Relaxed structures from a DFT study of Cd on Mg's site in MgAl2O4 (Fd-3m)

They can include metastable forms and reference structures, such as a clean host or a free molecule. Learned potentials proposed many of the starting structures, and made any amorphous part.

A periodic cell (Al24CdMg11O48, charge +1, net moment 1 μB), relaxed in HSE06 with forces of up to 0.26 eV/Å left:
84
Lattice="-8.0847 -4.0424 4.0424 -4.0424 4.0424 8.0847 -4.0424 8.0847 -4.0424" pbc="T T T"
Al -4.057 6.031 -2.013
O -5.966 6.157 -1.909
O -9.914 3.877 -0.169
O -4.162 6.149 -0.099
O -5.972 7.954 -0.09
Al -2.05 2.041 -0.012
Al -8.046 4.019 -0.015
Al -6.058 6.053 -0.003
O -3.933 1.908 0.116
O -6.168 4.146 0.115
O -7.976 5.942 0.121
Mg -7.055 1.008 1.003
Cd -11.147 5.032 0.976
Mg -7.079 9.097 0.999
O -3.934 0.11 1.913
O -10.235 1.911 1.888
O -2.126 1.909 1.91
O -7.973 4.15 1.912
O -6.149 5.945 1.916
Al -2.053 -0.006 2.035
Al -4.037 2.022 2.026
Al -6.046 4.029 2.023
Al -7.996 6.042 2.019
O -8.21 -0.084 2.101
O -5.949 2.131 2.13
O -4.147 3.924 2.136
O -8.215 7.959 2.122
O -12.293 3.876 2.208
O -9.914 6.242 2.21
Mg -5.05 -1.012 3.032
Mg -9.102 3.019 3.02
Mg -5.035 7.071 3.037
O -8.254 -1.832 3.869
O -10.022 -0.084 3.912
O -4.156 2.132 3.935
O -5.948 3.936 3.928
O -8.199 6.17 3.924
O -10.001 7.956 3.904
Al -8.108 0.039 4.015
Al -6.063 2.037 4.026
Al -4.038 4.04 4.041
Al -8.081 8.084 4.039
O -7.973 1.92 4.149
Al -12.139 4.018 4.077
O -12.002 5.942 4.148
Al -10.104 6.039 4.128
O -6.189 8.184 4.131
O -7.984 9.994 4.139
O -6.178 0.115 4.152
O -10.212 4.149 4.151
Mg -11.124 9.096 5.042
Mg -11.12 1.008 5.067
Mg -7.071 5.041 5.051
O -7.969 0.114 5.944
O -6.176 1.939 5.946
O -7.992 8.184 5.932
Al -6.079 0.094 6.039
O -12.008 4.145 5.955
O -3.92 4.163 5.957
O -10.207 5.944 5.974
Al -8.096 2.036 6.059
Al -10.1 4.028 6.077
Al -12.126 6.053 6.065
Al -6.07 8.083 6.053
O -9.992 2.13 6.174
O -8.195 3.935 6.174
O -14.031 6.158 6.158
O -5.97 6.185 6.152
O -12.212 7.954 6.151
Mg -9.089 -1.012 7.072
Mg -5.055 3.054 7.067
Mg -9.086 7.071 7.088
O -8.187 2.131 7.966
O -9.986 3.923 7.976
O -12.222 6.15 7.961
Al -10.096 2.021 8.085
Al -8.081 4.04 8.084
Al -14.136 6.031 8.066
O -10.209 0.109 8.188
O -12.006 1.907 8.19
O -6.165 4.163 8.202
O -10.212 1.909 9.997
Al -10.087 -0.005 10.069
Al -12.135 2.041 10.072

A periodic cell (Al24CdMg11O48, charge +2), relaxed in HSE06 with forces of up to 0.15 eV/Å left:
84
Lattice="-8.0847 -4.0424 4.0424 -4.0424 4.0424 8.0847 -4.0424 8.0847 -4.0424" pbc="T T T"
Al -4.08 5.985 -2.017
Al -6.124 8.014 -1.975
O -5.964 6.108 -1.913
Al -2.093 2.045 -0.067
O -4.142 6.13 -0.072
Al -5.99 6.038 0.013
O -5.959 7.965 -0.048
O -3.928 1.888 0.137
Al -7.949 4.08 0.072
O -6.09 4.117 0.125
O -7.798 5.967 0.09
O -9.761 4.485 0.49
Mg -7.063 1.068 1.006
Mg -7.084 9.083 1.062
Cd -11.723 5.322 1.238
O -9.698 5.542 1.565
O -3.928 0.081 1.933
O -10.268 1.882 1.874
O -2.077 1.885 1.902
O -6.084 5.933 1.94
O -8.252 -0.048 2.034
Al -5.96 4.011 2.035
O -7.78 4.087 1.967
Al -7.927 5.991 1.979
Al -4.007 1.988 2.054
O -5.893 2.107 2.143
O -8.295 7.894 2.086
O -4.088 3.895 2.156
O -12.327 3.768 2.272
Mg -9.14 3.095 2.953
Mg -5.014 7.053 3.047
Mg -5.034 -1.056 3.101
O -8.305 -1.742 3.74
O -10.09 7.863 3.809
O -10.062 -0.082 3.877
Al -8.136 0.1 3.949
O -8.309 6.121 3.856
Al -6.057 2.051 4.008
O -4.121 2.124 3.968
O -5.898 3.929 3.951
Al -4.028 4.032 4.045
Al -8.144 8.035 3.996
O -6.195 0.137 4.139
O -8.001 1.961 4.127
Al -12.162 4.001 4.121
O -6.241 8.124 4.09
O -8.002 9.966 4.117
O -10.249 4.172 4.191
O -12.026 5.966 4.156
Al -10.138 6.031 4.231
Mg -7.105 5.027 4.991
Mg -11.145 9.068 5.046
Mg -11.102 1 5.076
O -7.966 0.085 5.897
O -6.195 1.98 5.939
O -8.028 8.144 5.881
Al -6.087 0.182 6.001
Al -8.115 2.073 6.034
O -12.046 4.208 6.006
O -3.887 4.195 5.983
O -10.264 5.99 6.038
Al -6.11 8.055 6.036
Al -10.12 4.043 6.108
Al -12.175 6.099 6.125
O -6.014 6.177 6.102
O -10.003 2.151 6.178
O -8.218 3.964 6.175
O -12.313 8.011 6.25
O -14.11 6.293 6.285
Mg -9.116 -0.972 7.075
Mg -5.045 3.077 7.064
Mg -9.044 7.057 7.105
O -8.188 2.128 7.951
O -9.999 3.949 7.985
O -12.34 6.243 8.024
Al -10.094 2.061 8.078
Al -8.076 4.035 8.096
Al -14.191 5.893 8.113
O -10.201 0.134 8.17
O -11.989 1.901 8.177
O -6.157 4.162 8.207
Al -10.11 0.077 9.975
O -10.204 1.937 9.984
Al -12.147 2.072 10.022

A periodic cell (Al24CdMg11O48, charge -2), relaxed in HSE06:
84
Lattice="-8.0847 -4.0424 4.0424 -4.0424 4.0424 8.0847 -4.0424 8.0847 -4.0424" pbc="T T T"
Al -4.06 6.041 -2.008
Al -6.105 8.056 -1.993
O -6.001 6.126 -1.882
O -9.86 3.805 -0.248
O -4.179 6.125 -0.057
O -6.001 7.945 -0.06
Al -2.051 2.035 -0.015
Al -8.055 4.02 -0.019
Al -6.069 6.051 0.013
O -3.96 1.905 0.112
O -6.161 4.131 0.121
O -7.948 5.935 0.123
Mg -7.043 1.009 1.004
Cd -11.122 5.055 1.001
Mg -7.087 9.109 0.997
O -3.978 0.085 1.931
O -10.222 1.89 1.9
O -2.185 1.901 1.915
O -7.938 4.143 1.916
O -6.164 5.94 1.932
Al -4.059 2.006 2.028
Al -6.062 4.038 2.024
Al -8.06 6.076 2.039
Al -10.082 8.124 2.041
O -8.211 -0.063 2.075
O -5.951 2.134 2.133
O -4.159 3.925 2.131
O -8.151 8.019 2.152
O -12.371 3.805 2.262
O -9.867 6.304 2.256
Mg -9.144 3.07 2.979
Mg -5.058 7.081 3.029
Mg -5.112 -1.074 3.093
O -8.328 -1.771 3.794
O -10.047 -0.063 3.911
O -4.161 2.136 3.925
O -5.945 3.934 3.927
Al -8.104 0.041 4.019
Al -6.065 2.041 4.048
Al -4.028 4.033 4.024
O -8.148 6.193 3.975
O -9.971 8.019 3.972
Al -8.077 8.094 4.046
O -7.984 1.955 4.138
Al -12.141 4.019 4.068
Al -10.084 6.076 4.062
O -6.167 8.194 4.144
O -6.176 0.165 4.153
O -10.207 4.142 4.185
O -11.999 5.935 4.175
O -7.967 9.976 4.156
Mg -7.074 5.03 5.048
Mg -11.125 9.109 5.036
Mg -11.119 1.009 5.079
O -7.969 0.165 5.947
O -3.92 4.149 5.896
O -6.156 1.96 5.967
O -12.001 4.131 5.962
O -10.191 5.94 5.959
Al -14.115 8.056 6.018
O -7.978 8.194 5.956
Al -8.074 2.041 6.057
Al -10.099 4.038 6.061
O -14.005 6.126 6.122
Al -12.11 6.051 6.054
O -6 6.192 6.123
O -12.182 7.945 6.122
Al -6.07 8.093 6.052
O -9.99 2.134 6.172
O -8.195 3.934 6.177
Mg -9.029 -1.075 7.01
Mg -4.996 3.092 7.127
Mg -9.093 7.081 7.065
O -12.179 6.125 7.943
O -8.197 2.136 7.962
O -9.991 3.925 7.964
O -10.191 0.085 8.144
Al -10.095 2.006 8.063
Al -8.099 4.033 8.095
Al -14.13 6.041 8.063
O -12.01 1.905 8.162
O -6.226 4.149 8.202
O -10.208 1.901 9.938
Al -12.138 2.036 10.072

A periodic cell (Al24CdMg11O48, charge +1, net moment 1 μB), relaxed in HSE06 with forces of up to 0.16 eV/Å left:
84
Lattice="-8.0847 -4.0424 4.0424 -4.0424 4.0424 8.0847 -4.0424 8.0847 -4.0424" pbc="T T T"
Al -2.027 4.042 -2.019
Al -4.058 6.01 -2.007
O -5.976 6.163 -1.9
O -9.939 3.846 -0.177
O -4.161 6.168 -0.092
O -5.953 7.973 -0.111
Al -2.061 2.035 -0.016
Al -8.027 4.034 0.014
Al -6.066 6.061 0.008
O -3.945 1.909 0.115
O -6.162 4.155 0.115
O -7.981 5.945 0.116
Mg -7.066 1.011 1.018
Cd -11.124 5.063 1.014
Mg -7.091 9.105 1.001
O -3.954 0.109 1.912
O -10.23 1.925 1.905
O -2.134 1.898 1.908
O -7.981 4.161 1.912
O -6.172 5.957 1.911
Al -2.086 -0.008 2.012
Al -4.053 2.026 2.022
Al -6.06 4.041 2.034
Al -8.056 6.081 2.044
O -8.213 -0.089 2.113
O -5.96 2.139 2.134
O -4.158 3.932 2.133
O -8.182 7.994 2.143
O -12.305 3.849 2.191
O -9.937 6.246 2.196
Mg -5.069 -1.01 3.035
Mg -9.1 3.034 3.038
Mg -5.057 7.069 3.041
O -8.267 -1.838 3.862
O -10.02 -0.091 3.922
O -4.161 2.136 3.928
O -5.958 3.934 3.933
Al -8.102 0.039 4.031
Al -6.071 2.024 4.042
Al -4.055 4.043 4.035
O -8.185 6.185 3.952
O -9.994 7.993 3.953
Al -8.09 8.085 4.046
Al -12.125 4.031 4.1
Al -10.091 6.081 4.078
O -6.182 0.111 4.155
O -7.981 1.925 4.154
O -10.225 4.163 4.156
O -12.02 5.947 4.156
O -6.181 8.191 4.153
O -7.974 10.007 4.16
Mg -11.134 9.107 5.045
Mg -11.117 1.009 5.068
Mg -7.079 5.045 5.056
O -7.978 0.111 5.952
O -6.18 1.922 5.955
O -12.021 4.157 5.97
O -3.936 4.153 5.954
O -10.226 5.959 5.964
O -7.981 8.195 5.954
Al -6.062 0.039 6.071
Al -8.092 2.024 6.063
Al -10.101 4.041 6.075
Al -12.128 6.059 6.068
O -10.001 2.139 6.174
O -8.202 3.934 6.177
O -14.037 6.167 6.162
O -5.976 6.185 6.159
O -12.25 7.974 6.185
Mg -9.099 -1.012 7.063
Mg -5.064 3.035 7.072
Mg -9.091 7.071 7.078
O -8.207 2.135 7.973
O -10.002 3.933 7.977
O -12.232 6.172 7.974
Al -10.112 2.028 8.079
Al -8.098 4.043 8.08
Al -14.146 6.003 8.08
O -10.222 0.11 8.177
O -12.019 1.909 8.188
O -6.18 4.153 8.199
Al -10.126 -0.005 10.039
O -10.226 1.899 9.999
Al -12.151 2.037 10.071

A periodic cell (Al24CdMg11O48, charge +2), relaxed in DD-RSH-CAM with forces of up to 0.13 eV/Å left:
84
Lattice="-8.0847 -4.0424 4.0424 -4.0424 4.0424 8.0847 -4.0424 8.0847 -4.0424" pbc="T T T"
Al -4.081 5.994 -2.012
Al -6.121 8.012 -1.973
O -5.963 6.108 -1.911
Al -2.091 2.049 -0.07
O -4.147 6.13 -0.068
Al -5.989 6.042 0.011
O -5.957 7.964 -0.047
O -3.922 1.888 0.136
Al -7.952 4.084 0.075
O -6.098 4.122 0.126
O -7.785 5.966 0.094
O -9.732 4.505 0.51
Mg -7.063 1.065 1.006
Mg -7.094 9.082 1.05
Cd -11.703 5.308 1.229
O -9.675 5.537 1.556
O -3.92 0.084 1.932
O -10.271 1.874 1.868
O -2.078 1.88 1.894
O -6.093 5.932 1.937
O -8.253 -0.049 2.037
Al -4.008 1.987 2.049
Al -5.962 4.012 2.034
O -7.77 4.091 1.963
Al -7.931 5.99 1.979
O -5.891 2.112 2.144
O -8.297 7.897 2.095
O -4.097 3.891 2.156
O -12.338 3.768 2.275
Mg -9.135 3.097 2.954
Mg -5.016 7.05 3.044
Mg -5.036 -1.06 3.1
O -8.315 -1.739 3.737
O -10.087 7.863 3.813
O -10.061 -0.08 3.878
Al -8.135 0.094 3.948
O -5.897 3.927 3.945
O -8.311 6.124 3.859
Al -6.058 2.053 4.006
O -4.126 2.13 3.957
Al -4.033 4.034 4.037
Al -8.147 8.028 4
O -6.193 0.146 4.146
O -7.998 1.951 4.131
Al -12.163 3.999 4.116
O -6.243 8.121 4.097
O -7.997 9.957 4.124
O -10.254 4.179 4.198
O -12.021 5.962 4.163
Al -10.136 6.035 4.245
Mg -7.105 5.025 4.996
Mg -11.153 9.075 5.049
Mg -11.106 1 5.078
O -7.958 0.089 5.894
O -6.198 1.98 5.937
O -8.025 8.155 5.884
Al -6.084 0.193 6.006
Al -8.116 2.079 6.033
O -12.046 4.209 5.999
O -3.884 4.196 5.972
O -10.269 5.987 6.039
Al -6.109 8.053 6.043
Al -10.123 4.042 6.109
Al -12.178 6.097 6.132
O -6.014 6.181 6.102
O -10.001 2.156 6.18
O -8.224 3.96 6.18
O -14.109 6.289 6.285
O -12.321 8.005 6.25
Mg -9.112 -0.976 7.07
Mg -5.043 3.075 7.065
Mg -9.048 7.06 7.108
O -8.195 2.135 7.946
O -9.995 3.945 7.981
O -12.345 6.244 8.021
Al -10.097 2.062 8.073
Al -8.075 4.038 8.098
Al -14.191 5.877 8.11
O -10.206 0.134 8.163
O -11.99 1.901 8.184
O -6.159 4.166 8.208
Al -10.11 0.069 9.955
O -10.207 1.927 9.974
Al -12.148 2.073 10.027

A periodic cell (Al24CdMg11O48, charge +1, net moment 1 μB), relaxed in DD-RSH-CAM:
84
Lattice="-8.0847 -4.0424 4.0424 -4.0424 4.0424 8.0847 -4.0424 8.0847 -4.0424" pbc="T T T"
Al -4.039 5.953 -2.029
O -5.943 6.201 -1.91
O -9.931 3.847 -0.177
O -4.159 6.201 -0.129
O -5.933 7.982 -0.138
Al -2.075 2.043 -0.017
Al -8.052 4.029 -0.013
Al -6.071 6.065 0.001
O -3.95 1.903 0.119
O -6.169 4.17 0.108
O -7.976 5.956 0.113
Cd -11.056 5.122 0.944
Mg -7.071 1.006 1.014
Mg -7.08 9.108 1.001
O -3.976 0.118 1.907
O -10.237 1.917 1.904
O -2.152 1.9 1.906
O -7.975 4.17 1.9
O -6.169 5.962 1.898
Al -2.153 0.014 2.008
Al -4.071 2.041 2.022
Al -6.069 4.046 2.026
Al -8.054 6.081 2.038
O -8.217 -0.099 2.123
O -5.963 2.143 2.137
O -4.167 3.935 2.136
O -8.183 7.992 2.14
O -12.333 3.849 2.217
O -9.931 6.242 2.219
Mg -5.077 -1.01 3.034
Mg -9.095 3.035 3.03
Mg -5.061 7.069 3.054
O -8.299 -1.846 3.871
O -10.028 -0.089 3.918
O -4.169 2.135 3.923
O -5.956 3.929 3.926
O -8.177 6.187 3.944
Al -8.114 0.035 4.036
Al -6.075 2.023 4.044
Al -4.053 4.04 4.045
O -9.978 7.995 3.952
Al -8.081 8.082 4.035
Al -10.085 6.082 4.082
O -6.196 0.105 4.166
O -7.981 1.914 4.161
Al -12.115 4.053 4.164
O -10.229 4.156 4.159
O -12.007 5.937 4.157
O -6.181 8.201 4.16
O -7.97 10.001 4.169
Mg -11.121 9.105 5.046
Mg -11.126 1.02 5.063
Mg -7.08 5.041 5.054
O -7.978 0.109 5.953
O -6.187 1.914 5.953
O -12.01 4.151 5.986
O -3.933 4.152 5.957
O -10.217 5.941 5.956
O -7.978 8.174 5.951
Al -6.06 0.036 6.083
Al -8.095 2.018 6.069
Al -10.096 4.036 6.081
Al -12.119 6.072 6.074
Al -6.064 8.08 6.06
O -9.998 2.137 6.184
O -8.205 3.925 6.181
O -14.017 6.156 6.155
O -5.978 6.185 6.16
O -12.222 7.966 6.162
Mg -9.103 -1.016 7.078
Mg -5.065 3.032 7.078
Mg -9.106 7.063 7.08
O -8.209 2.137 7.975
O -9.999 3.922 7.976
O -12.216 6.164 7.964
Al -10.113 2.016 8.09
Al -8.111 4.04 8.073
Al -14.13 6.03 8.068
O -10.227 0.109 8.195
O -12.019 1.902 8.199
O -6.194 4.159 8.211
O -10.237 1.896 10.007
Al -10.1 -0.019 10.072
Al -12.154 2.026 10.077

A periodic cell (Al24CdMg11O48), relaxed in DD-RSH-CAM with forces of up to 0.25 eV/Å left:
84
Lattice="-8.0847 -4.0424 4.0424 -4.0424 4.0424 8.0847 -4.0424 8.0847 -4.0424" pbc="T T T"
Al -4.059 6.044 -2.009
Al -6.088 8.067 -2.007
O -5.977 6.155 -1.894
O -9.919 3.86 -0.189
O -4.17 6.153 -0.091
O -5.976 7.956 -0.093
Al -2.045 2.038 -0.018
Al -8.059 4.023 -0.018
Al -6.07 6.056 0.005
O -3.933 1.906 0.11
O -6.176 4.146 0.118
O -7.977 5.938 0.122
Mg -7.058 1.01 1
Cd -11.114 5.048 1.008
Mg -7.077 9.098 1.005
O -3.933 0.113 1.905
O -10.226 1.918 1.897
O -2.135 1.902 1.902
O -7.972 4.154 1.905
O -6.178 5.941 1.914
Al -4.042 2.022 2.02
Al -6.065 4.036 2.024
Al -8.061 6.075 2.037
Al -10.088 8.107 2.035
O -8.207 -0.089 2.108
O -5.947 2.132 2.135
O -4.158 3.923 2.138
O -8.176 7.995 2.145
O -12.311 3.861 2.203
O -9.922 6.244 2.201
Mg -5.052 -1.018 3.034
Mg -9.096 3.028 3.027
Mg -5.055 7.077 3.028
O -8.266 -1.84 3.856
O -10.015 -0.087 3.916
O -4.157 2.135 3.924
O -5.948 3.923 3.928
O -8.175 6.188 3.948
O -9.978 7.994 3.946
Al -8.098 0.023 4.024
Al -6.06 2.019 4.038
Al -4.043 4.04 4.039
Al -8.08 8.094 4.043
Al -12.14 4.022 4.063
O -12.001 5.937 4.145
Al -10.085 6.075 4.061
O -6.179 0.111 4.157
O -7.968 1.909 4.155
O -10.217 4.153 4.151
O -6.175 8.205 4.151
O -7.964 10.003 4.158
Mg -7.073 5.044 5.049
Mg -11.117 9.098 5.045
Mg -11.123 1.009 5.065
O -7.966 0.111 5.944
O -6.175 1.911 5.946
O -12.005 4.147 5.946
O -3.923 4.158 5.945
O -10.209 5.941 5.945
O -7.971 8.206 5.948
Al -14.129 8.068 6.035
Al -8.083 2.018 6.063
Al -10.099 4.036 6.058
Al -12.118 6.056 6.052
O -14.017 6.155 6.147
O -12.215 7.955 6.147
O -9.987 2.132 6.176
O -8.195 3.922 6.174
O -5.97 6.19 6.152
Mg -9.089 -1.018 7.071
Mg -5.049 3.035 7.074
Mg -9.094 7.077 7.067
O -8.198 2.134 7.966
O -9.985 3.923 7.965
O -12.214 6.154 7.952
Al -10.102 2.021 8.08
Al -8.084 4.038 8.079
Al -14.131 6.043 8.064
O -10.218 0.112 8.189
O -12.012 1.907 8.19
O -6.178 4.161 8.199
O -10.22 1.903 9.988
Al -12.14 2.037 10.078
Al -14.152 4.053 10.098

A periodic cell (Al24CdMg11O48, charge -1, net moment 1 μB), relaxed in DD-RSH-CAM:
84
Lattice="-8.0847 -4.0424 4.0424 -4.0424 4.0424 8.0847 -4.0424 8.0847 -4.0424" pbc="T T T"
Al -4.06 6.042 -2.007
Al -6.097 8.061 -1.998
O -5.991 6.14 -1.884
O -9.878 3.821 -0.231
O -4.181 6.138 -0.072
O -5.99 7.946 -0.075
Al -2.049 2.038 -0.019
Al -8.057 4.019 -0.019
Al -6.073 6.052 0.011
O -3.946 1.905 0.113
O -6.17 4.138 0.122
O -7.96 5.934 0.125
Mg -7.051 1.009 1
Cd -11.117 5.052 1.005
Mg -7.081 9.102 1.002
O -3.955 0.101 1.916
O -10.225 1.903 1.897
O -2.164 1.902 1.907
O -7.951 4.147 1.91
O -6.172 5.938 1.923
Al -4.05 2.014 2.024
Al -6.065 4.036 2.024
Al -8.06 6.076 2.04
Al -10.083 8.115 2.039
O -8.212 -0.074 2.09
O -5.946 2.133 2.135
O -4.161 3.923 2.138
O -12.353 3.821 2.244
O -9.882 6.285 2.24
O -8.162 8.008 2.152
Mg -9.12 3.049 3.002
Mg -5.057 7.079 3.029
Mg -5.082 -1.046 3.064
O -8.309 -1.794 3.813
O -10.032 -0.074 3.91
O -4.16 2.136 3.924
O -5.946 3.925 3.927
Al -8.102 0.033 4.02
Al -6.062 2.028 4.043
Al -4.036 4.036 4.033
O -8.159 6.196 3.963
O -9.971 8.008 3.96
Al -8.077 8.098 4.045
O -7.974 1.93 4.148
Al -12.142 4.019 4.066
Al -10.083 6.076 4.062
O -6.171 8.203 4.148
O -6.177 0.142 4.156
O -10.212 4.147 4.172
O -11.998 5.934 4.162
O -7.964 9.988 4.158
Mg -7.074 5.039 5.049
Mg -11.12 9.103 5.042
Mg -11.123 1.009 5.071
O -7.966 0.142 5.945
O -3.921 4.155 5.917
O -6.167 1.933 5.955
O -12.001 4.138 5.952
O -10.199 5.938 5.95
Al -12.112 6.052 6.05
Al -14.12 8.061 6.025
O -7.975 8.203 5.951
Al -8.079 2.028 6.06
Al -10.098 4.036 6.057
O -14.007 6.14 6.131
O -5.987 6.197 6.136
O -12.197 7.946 6.132
Al -6.07 8.098 6.052
O -9.987 2.133 6.177
O -8.196 3.925 6.176
Mg -9.058 -1.046 7.041
Mg -5.022 3.063 7.1
Mg -9.093 7.079 7.065
O -12.194 6.138 7.941
O -8.199 2.137 7.963
O -9.985 3.923 7.962
Al -10.098 2.014 8.073
Al -8.089 4.036 8.086
Al -14.129 6.042 8.062
O -10.206 0.101 8.168
O -12.009 1.905 8.177
O -6.206 4.155 8.201
O -10.215 1.902 9.958
Al -12.141 2.038 10.074

A periodic cell (Al24CdMg11O48, charge -2), relaxed in DD-RSH-CAM:
84
Lattice="-8.0847 -4.0424 4.0424 -4.0424 4.0424 8.0847 -4.0424 8.0847 -4.0424" pbc="T T T"
Al -4.062 6.04 -2.006
Al -6.105 8.054 -1.99
O -6.004 6.125 -1.876
O -9.844 3.788 -0.262
O -4.188 6.122 -0.053
O -6.003 7.939 -0.058
Al -2.053 2.04 -0.018
Al -8.053 4.016 -0.021
Al -6.072 6.05 0.014
O -3.959 1.903 0.115
O -6.163 4.132 0.125
O -7.943 5.93 0.128
Mg -7.044 1.01 1.001
Cd -11.123 5.057 1
Mg -7.086 9.107 0.999
O -3.975 0.089 1.927
O -10.226 1.887 1.897
O -2.192 1.898 1.911
O -7.932 4.144 1.914
O -6.167 5.935 1.931
Al -4.058 2.006 2.028
Al -6.064 4.036 2.025
Al -8.058 6.078 2.042
Al -10.079 8.125 2.044
O -8.216 -0.06 2.072
O -5.945 2.136 2.135
O -4.164 3.923 2.137
O -8.15 8.021 2.157
O -12.385 3.788 2.278
O -9.85 6.318 2.272
Mg -9.145 3.071 2.978
Mg -5.058 7.081 3.029
Mg -5.114 -1.077 3.095
O -8.345 -1.754 3.777
O -10.05 -0.06 3.906
O -4.163 2.139 3.922
O -5.944 3.928 3.925
Al -8.106 0.043 4.016
Al -6.064 2.039 4.048
Al -4.029 4.032 4.025
O -8.146 6.201 3.977
O -9.965 8.021 3.973
Al -8.075 8.098 4.047
O -7.98 1.951 4.143
Al -12.144 4.016 4.069
Al -10.081 6.078 4.064
O -6.169 8.199 4.146
O -6.178 0.172 4.156
O -10.209 4.144 4.191
O -11.994 5.93 4.18
O -7.963 9.972 4.159
Mg -7.074 5.033 5.048
Mg -11.124 9.107 5.037
Mg -11.122 1.009 5.079
O -7.966 0.172 5.945
O -3.918 4.153 5.889
O -6.16 1.956 5.963
O -11.997 4.132 5.959
O -10.191 5.935 5.956
Al -14.113 8.054 6.017
O -7.976 8.199 5.954
Al -8.074 2.039 6.058
Al -10.098 4.036 6.059
Al -12.108 6.05 6.05
O -13.999 6.125 6.119
O -6.003 6.2 6.12
O -12.181 7.939 6.119
Al -6.072 8.097 6.051
O -9.988 2.136 6.177
O -8.198 3.928 6.179
Mg -9.027 -1.078 7.008
Mg -4.993 3.094 7.129
Mg -9.093 7.081 7.064
O -12.176 6.123 7.935
O -8.2 2.139 7.959
O -9.986 3.923 7.959
O -10.196 0.089 8.147
Al -10.094 2.006 8.064
Al -8.097 4.032 8.093
Al -14.128 6.04 8.06
O -12.007 1.903 8.164
O -6.233 4.153 8.204
O -10.211 1.898 9.93
Al -12.141 2.04 10.07

A periodic cell (Al24CdMg11O48, charge +1, net moment 1 μB), relaxed in DD-RSH-CAM with forces of up to 0.13 eV/Å left:
84
Lattice="-8.0847 -4.0424 4.0424 -4.0424 4.0424 8.0847 -4.0424 8.0847 -4.0424" pbc="T T T"
Al -4.061 6.027 -2.01
Al -6.094 8.071 -2.001
O -5.968 6.152 -1.903
O -9.902 3.862 -0.18
O -4.166 6.148 -0.098
O -5.971 7.948 -0.088
Al -2.053 2.048 -0.015
Al -8.042 4.016 -0.019
Al -6.055 6.051 -0.007
O -3.927 1.905 0.123
O -6.167 4.147 0.12
O -7.97 5.937 0.125
Cd -11.196 4.981 0.927
Mg -7.053 1.01 1.003
Mg -7.083 9.09 1.004
O -3.927 0.114 1.911
O -10.239 1.91 1.884
O -2.127 1.903 1.908
O -7.965 4.157 1.905
O -6.145 5.942 1.913
Al -4.035 2.022 2.03
Al -6.041 4.028 2.022
Al -7.972 6.042 2.012
O -8.213 -0.082 2.102
O -5.944 2.137 2.135
O -4.148 3.92 2.141
O -8.227 7.947 2.124
O -12.303 3.861 2.221
O -9.914 6.245 2.208
Mg -5.049 -1.01 3.035
Mg -9.103 3.026 3.019
Mg -5.032 7.073 3.04
O -8.263 -1.81 3.859
O -10.02 -0.082 3.909
O -4.158 2.136 3.935
O -5.944 3.934 3.923
O -8.213 6.172 3.909
O -9.999 7.944 3.893
Al -8.109 0.049 4.013
Al -6.063 2.041 4.023
Al -4.036 4.041 4.043
Al -8.085 8.085 4.037
Al -12.142 4.015 4.081
O -6.192 8.188 4.135
O -7.978 9.995 4.145
O -6.182 0.124 4.157
O -7.971 1.925 4.151
O -10.217 4.156 4.158
O -11.998 5.936 4.153
Al -10.11 6.039 4.151
Mg -7.077 5.045 5.046
Mg -11.119 9.089 5.038
Mg -11.119 1.01 5.069
O -7.965 0.124 5.94
O -6.18 1.945 5.942
O -7.988 8.188 5.929
Al -6.082 0.118 6.038
O -12.002 4.147 5.956
O -3.914 4.17 5.958
O -10.209 5.942 5.977
Al -14.123 8.071 6.029
Al -8.099 2.041 6.06
Al -10.101 4.027 6.081
Al -12.13 6.051 6.068
Al -6.071 8.087 6.051
O -9.988 2.136 6.178
O -8.199 3.934 6.178
O -14.025 6.153 6.155
O -5.97 6.189 6.152
O -12.211 7.949 6.152
Mg -9.087 -1.01 7.074
Mg -5.054 3.053 7.068
Mg -9.082 7.073 7.09
O -8.187 2.136 7.964
O -9.982 3.92 7.974
O -12.221 6.148 7.957
Al -10.092 2.022 8.088
Al -8.079 4.041 8.086
Al -14.132 6.028 8.062
O -10.211 0.114 8.196
O -12 1.905 8.195
O -6.164 4.171 8.208
O -10.215 1.903 9.995
Al -12.137 2.047 10.069
